We ran SCAN on monoclinic H2O7Ti3 (#12) and found that its computed E_gap is 3.56 eV. In the lab, H2O7Ti3 (layered trititanate, C2/m) shows a band gap of 3.65 eV (nanostructure, UV-vis diffuse reflectance).
We ran BLYP on copper metaborate B2CuO4 and found that its ΔE_f is -1.96 eV atom⁻¹.
When C-type Lu2O3 is calculated with vdW-DF2, the ΔE_f is -3.88 eV atom⁻¹. Experiment gives Lu2O3 (Ia-3) a formation enthalpy of -1878.2 kJ/mol (cubic, 298 K).
We ran SCAN on CrCl2 (Pnnm) and found that its lattice parameter along the a axis is 5.995 Å, its unit-cell parameter b is 6.662 Å and its c is 3.445 Å. In experiments on CrCl2 (Pnnm), a = 5.957, b = 6.621, c = 3.48 Å (diffraction, on the paper's own axes).
When pyrite-type As2Si (#205) is calculated with GGA-PBEsol, the mean atomic volume is 18.2 Å³/atom. In experiments on As2Si (Pa-3), the volume is 18.21 Å³/atom (diffraction).
We ran revPBE on tetragonal Al14Ca12O33 (#82) and found that its ΔE_f is -2.89 eV atom⁻¹. Experimentally, Al14Ca12O33 (I-43d) has a formation enthalpy of -19414 kJ/mol, or -3.4104 eV/atom (298 K).
When cubic O8Te3Zr (#206) is calculated with r2SCAN0 (remark: of the electrons alone, at long wavelengths), the index of refraction (n) is 1.96 and the birefringence magnitude is 0.000.
When CrVO4-type InO4V is calculated with rev-vdW-DF2, the B_0 is 80 GPa. Measurements on it find a bulk modulus of 69 GPa (powder, synchrotron X-ray diffraction in a diamond-anvil cell).
When ferroelectric LiO3Ta is calculated with r2SCAN0, the Debye temp. is 551 K. In experiments on it, the Debye temperature is 504 K (single crystal, from elastic constants, tantalum-rich crystal, from measured elastic constants).
We ran AM05 on cubic BLi2Pd3 (#212) and found that its longitudinal elastic wave velocity is 4.89 km s⁻¹, its transverse sound velocity is 2.19 km s⁻¹ and its Debye temp. is 311 K. Experiment gives it a Debye temperature of 221 K (polycrystal, calorimetric, normal state in 7 T, relaxation calorimetry).
When tetragonal AgGaS2 is calculated with PET-OMAD, harmonic, on a structure that the potential relaxed and DFT didn't (remark: without LO-TO splitting), the highest Γ-point phonon frequency is 349 cm-1. As measured, AgGaS2 (I-42d) has a highest zone-centre phonon of 368.3 cm⁻¹ (E(TO) mode).
When ferruccite (NaBF4) (Cmcm) is calculated with HSEsol, the lattice parameter along the a axis is 6.804 Å, the unit-cell parameter b is 6.135 Å and the c is 6.797 Å. When NaBF4 (Cmcm) is measured, a = 6.842, b = 6.272, c = 6.795 Å (293 K, synchrotron powder XRD, on the paper's own axes).
When AlBr3 (P21/c) is calculated with HSE06+D3, the computed E_gap is 5.26 eV.
When hexagonal In3Lu5 (#193) is calculated with HSE, the lattice parameter along the a axis is 8.885 Å and the c is 6.436 Å.
We ran r2SCAN+rVV10 on trigonal In3Pd2 (#164) and found that its mean atomic volume is 19.7 Å³/atom.
We ran B3LYP on cubic GdN (#225) and found that its magnetic moment is 3.50 Bohr magnetons per atom. In experiments on it, the saturation moment per atom is 3.3 μB (0 K).
We ran rVV10 on hexagonal B2Re and found that its ΔE_f is -0.38 eV atom⁻¹.
We ran HSE on hexagonal Ce7Ni3 (#186) and found that its ΔE_f is -0.24 eV atom⁻¹.
When Cs2HgSn3S8 (P212121) (on the r2SCAN+rVV10 structure) is calculated with r2SCAN0, the computed E_gap is 3.51 eV. In the lab, Cs2HgSn3S8 (P212121) shows a band gap of 2.72 eV (orthorhombic).
We ran r2SCAN+D4 on rocksalt BrNa (#225) and found that its lattice parameter along the a axis is 5.924 Å. When it is measured, a = 5.973 Å (299 K, X-ray diffraction).
We ran vdW-DF2 on V2GeC (P63/mmc) and found that its lattice parameter along the a axis is 3.099 Å and its c is 12.307 Å. As measured, V2GeC (P63/mmc) has a = 3, c = 12.25 Å (MAX phase).
When monoclinic InRbS2 (#15) (on the r2SCAN+rVV10 structure) is calculated with HISS, the computed E_gap is 3.77 eV.
When sillenite Bi12GeO20 is calculated with r2SCAN+D3, the modulus of elasticity in shear (isotropic) is 36.1 GPa, the Young's modulus of a randomly oriented polycrystal is 91.7 GPa, the isotropic Poisson's ratio is 0.270, the C11 is 137 GPa, the C12 is 31.4 GPa and the C13 is 31.4 GPa. In the lab, Bi12GeO20 (I23) shows a shear modulus of 32 GPa, a Young's modulus of 82 GPa, a Poisson's ratio of 0.28, a C11 of 128 GPa (single crystal, constant electric field) and a C12 of 30.5 GPa (single crystal, constant electric field).
We ran r2SCAN+D3 on alpha-SnSe (Pnma) and found that its B_0 is 27 GPa. In the lab, it shows a bulk modulus of 31.1 GPa (alpha-SnSe, GeS type, orthorhombic Pnma, synchrotron powder XRD in DAC).